formula & symmetry & theory & remark & magnetic moment [μB/atom] & lab value \\
\hline
monoclinic Fe1 P1 S3 & C2/m & BLYP & it relaxed far from the starting structure; in its own antiferromagnetic order & 0.00 & - \\
SrFe12O19 & P63/mmc & B3LYP & - & 0.62 & saturation moment per atom 0.644 μB (magnetoplumbite) \\
red bronze KMo3O9 & C2/m & MS2 & - & 0.00 & - \\
Magnéli phase V5O9 & - & HSE06 & - & 0.50 & - \\
2-MnP4 & P-1 & r2SCAN+D3 & - & 0.00 & - \\
orthorhombic Bi1 Cl1 Cu3 O8 Se2 & Pmmn & RPBE & in its own antiferromagnetic order & 0.00 & - \\
Y2Fe14B & P42/mnm & r2SCANh & - & 2.07 & saturation moment per atom 1.85 μB (tetragonal, 4.2 K) \\
rutile NiF2 & P42/mnm & HSE06 & in its own antiferromagnetic order & 0.00 & - \\
lawrencite (FeCl2) & R-3m & B3LYP & - & 1.33 & saturation moment per atom 1.467 μB (single crystal, in a saturating field, 4.2 K, saturation magnetisation above the metamagnetic transition) \\
B20 MnSi & P213 & LAK & - & 1.09 & saturation moment per atom 0.2 μB (cubic B20, single crystal, SQUID magnetometry) \\
cubic Cd2 O7 Re2 & Fd-3m & HSE06+D3 & - & 0.36 & - \\
crednerite (CuMnO2) & - & RPBE & in its own antiferromagnetic order & 0.00 & - \\
cubic Al1 Ni2 Zr1 & Fm-3m & AM05 & - & 0.00 & - \\
rock-salt MnO & Fm-3m & r2SCAN+U & in its own antiferromagnetic order & 0.00 & - \\
monoclinic Fe1 Ge3 K2 Se8 & P21 & revPBE & it relaxed far from the starting structure & 0.00 & - \\
rock-salt UO & - & LDA & - & 0.85 & - \\
alpha-ZrCr2 & - & revPBE+D3 & - & 0.00 & - \\
szomolnokite (FeSO4·H2O) & C2/c & revPBE & in its own antiferromagnetic order & 0.00 & - \\
hexagonal As2 Eu1 In2 & P63/mmc & r2SCAN+rVV10 & - & 1.40 & saturation moment per atom 1.4 μB (hexagonal, single crystal, in a saturating field, 5 K, SQUID magnetisation) \\
hexagonal Mo3 Ni2 O8 & P63mc & RPBE & in its own antiferromagnetic order & 0.00 & - \\
L12 LuPt3 & - & rev-vdW-DF2 & - & 0.00 & - \\
rhombohedral B4 Fe3 Gd1 O12 & R32 & LDA & in its own antiferromagnetic order & 0.00 & - \\
YbP & Fm-3m & r2SCAN+D4 & - & 0.34 & - \\
cubic Cr2 Se4 Zn1 & Fd-3m & BEEF-vdW & - & 0.86 & saturation moment per atom 0.82 μB (spinel, in a saturating field, 5 K, magnetometry) \\
lacunar spinel GaNb4S8 & - & MS2 & - & 0.00 & - \\
monoclinic Ca1 Cu1 O7 P2 & P21/c & r²SCAN & in its own antiferromagnetic order & 0.00 & - \\
tetragonal As2 Na2 O1 Ti2 & I4/mmm & revPBE & in its own antiferromagnetic order & 0.00 & - \\
orthorhombic IrSi & - & PBE0 & - & 0.00 & - \\
zircon-type YbVO4 & - & PBE0 & - & 0.17 & - \\
half-Heusler MnPtSn & - & r²SCAN & - & 1.32 & saturation moment per atom 1.17 μB (C1b) \\
tetragonal Si2 Th3 & P4/mbm & LDA & - & 0.00 & - \\
β-FeSO4 & - & B3LYP & in its own antiferromagnetic order & 0.00 & - \\